DFT results

Crystal & Symmetry & Method & Remark & Result & observed \\
\hline
LaPt2Zn & R-3m, #166 & r2SCAN meta-GGA & - & λ at the reflectance dip 550 nm; reflectivity at the dip wavelength 48 % & - \\
Ba3InGa2O8 & C2/m, #12 & r²SCAN shifted to the HSE06 gap & - & n_∞ 1.93; optical permittivity ε_opt 3.73; index of refraction at 589 nm 2.03; long-wavelength birefringence 0.202; birefringence Δn at 589 nm 0.337; direct optical absorption onset E_onset at 1 μm⁻¹ 2.74 eV & - \\
NaAlCrF6 & Imma, #74 & r²SCAN+U & - & ⟨μ_spin(Cr)⟩ including induced moments 4 Bohr magnetons & - \\
C14H30N2O14 & P-1, #2 & r²SCAN+rVV10 shifted to the HSE06 gap & - & refractive index at 589 nm for light polarized nearly perpendicular to the ab plane 1.56; 589 nm refractive index along an indicatrix axis inclined at 5° to a 1.59; n(589 nm) at 3° from the b axis 1.61 & - \\
CaIrZn3 & Cmcm, #63 & r2SCAN meta-GGA & - & mean Bader basin volume V_Bader of Ca 13.9 Å^3; mean Bader basin volume V_Bader of Ir 22.9 Å^3; mean Bader basin volume V_Bader of Zn 17.7 Å^3 & - \\
BaRhGa2 & Cmcm, #63 & r2SCAN meta-GGA & - & real relative permittivity (n² − k²) at 633 nm -5.1; Im(ε) at 633 nm 9.8 & - \\
ZrCoZn4 & Pmma, #51 & r2SCAN meta-GGA & - & density of states at the Fermi energy 0.39 per eV per atom & - \\
C7H16B9N & Cc, #9 & r²SCAN+rVV10 & - & electron effective mass along the b axis 9.6 mₑ; m_e* (7° from [001]) 11 mₑ & - \\
FeO(SO4) & C2/c & r²SCAN+U & - & elastic stiffness C46 -3.2 GPa & - \\
Na2NpO4 & Pbam & r²SCAN+U & - & energy above the hull (EAH) 0.0 meV per atom; mass per unit volume 6.05 g/cm3 & - \\
ScIr3Ge7 & R-3c, #167 & r2SCAN meta-GGA & - & interband part of Im ε(ω) at a photon energy of 3 eV 22; interband part of Im ε(ω) at a photon energy of 5 eV 15 & - \\
ordered Ag2Te0.5S0.5 & C2/c, #15 & HSE06 hybrid DFT & - & theoretical band gap in the presence of spin-orbit coupling 0.06 eV & - \\
CuZnP & R3m, #160 & HSE06 hybrid DFT & - & theoretical E_gap 0.16 eV & - \\
Sm3Si2O8Cl & Pnma & r2SCAN meta-GGA & - & m_e* 1.10 mₑ & - \\
Sc2FeGa3 & P63/mmc & r2SCAN meta-GGA & - & ΔH_f -0.51 eV/atom & - \\
TlMnSbS3 & P2_1/m, #11 & r²SCAN+rVV10 & - & electron effective mass along the b axis 0.24 mₑ; electron eff. mass (6° off the (100) normal) 1.4 mₑ; m_e* (6° from [001]) 5.3 mₑ & - \\
VP4O12 & C2/c & r²SCAN+U & - & nearest-neighbour bond length d(P–O) 1.45 Å; nearest-neighbour bond length d(V–O) 1.85 Å & - \\
Cs3LaF7 & Cm, #8 & r2SCAN meta-GGA & - & E_VBM − E_VBM(opposite spin) 0.01 eV; fully spin-polarised energy range at the bottom of the conduction band 5.71 eV & - \\
Ba4SrPa3O12 & Im-3m, #229 & r2SCAN meta-GGA & - & nearest-neighbour bond length d(Pa–O) 2.09 Å; nearest-neighbour bond length d(Sr–O) 2.39 Å; nearest-neighbour bond length d(Ba–O) 3.17 Å & - \\
Ba4GeSb4 & P4_2/nmc, #137 & r²SCAN+rVV10 & - & cell volume per atom 39.4 A^3/atom & - \\
AgCrF7 & Pnma, #62 & r2SCAN meta-GGA & - & cell volume per atom 14.6 A^3/atom & - \\
Co4RhPd & F-43m, #216 & r2SCAN meta-GGA & - & local magnetic moment on Co 2.09 Bohr magnetons; local magnetic moment on Rh 0.93 Bohr magnetons; local magnetic moment on Pd 0.30 Bohr magnetons & - \\
MgPd2Ga5 & Immm, #71 & r2SCAN meta-GGA & - & cell volume per atom 16.9 A^3/atom & - \\
AsSeS & P21 & r²SCAN+rVV10 & - & E(VB) − E(VB−1) 0.00 eV & - \\
AgCuIn2Sn2S8 & Imm2, #44 & r2SCAN meta-GGA & - & cell volume per atom 21.7 A^3/atom & - \\
MnP4O11 & P2_1/c, #14 & r²SCAN+U & - & cell volume per atom 13.9 A^3/atom & volume = 13.73 Å³/atom (diffraction) \\
Y3Mg2Ir3Zn & Amm2, #38 & r2SCAN meta-GGA & - & shear modulus G 41.6 GPa; modulus of elasticity in tension 110 GPa; ν 0.33; mass per unit volume 8.88 g/cm3; incompressibility K 105 GPa; universal anisotropic index 0.34 & - \\
SrPt3In3 & Pmmn, #59 & r2SCAN meta-GGA & - & mean Bader basin volume V_Bader of Sr 18.7 Å^3; mean Bader basin volume V_Bader of Pt 25.4 Å^3; mean Bader basin volume V_Bader of In 19.0 Å^3 & - \\
La6Co2Pd & P-31m, #162 & r²SCAN+rVV10 & metallic, and in good metals electrons carry most of the heat & bulk-to-shear modulus ratio 3.07; longitudinal acoustic velocity 2.13 km/s; transverse speed of sound 1.01 km/s; mean sound speed 1.14 km/s; characteristic Debye temperature Θ 107 K; minimum lattice thermal conductivity 0.23 W/m·K & - \\
Mg4NiGa3 & Pmm2, #25 & r2SCAN meta-GGA & - & shear modulus G 33.1 GPa; modulus of elasticity in tension 84.1 GPa; ν 0.27; mass per unit volume 4.28 g/cm3; incompressibility K 56.8 GPa; universal anisotropic index 1.3 & - \\
Co12Ni17 & I-43m, #217 & r²SCAN + spin-orbit coupling & - & spin magnetization 1.30 T & - \\
Ba3Co4Ge4 & I-43m, #217 & r2SCAN meta-GGA & - & unscreened free-carrier plasma energy ħω_p 1.32 eV; lowest plasmon energy 11.97 eV; localised surface plasmon Q factor (−ε_1/ε_2) for 633 nm light 0.00; total solar absorptance of an opaque surface 48 %; visible light transmittance of a 10 nm film 30 %; average imaginary part of the interband relative permittivity (800–2500 nm) 33 & - \\